| Crystal | observed | Method | Bulk modulus [GPa] |
|---|---|---|---|
| fcc gold | bulk modulus 167 GPa (fcc, ultrasonic) | TPSS | 177 |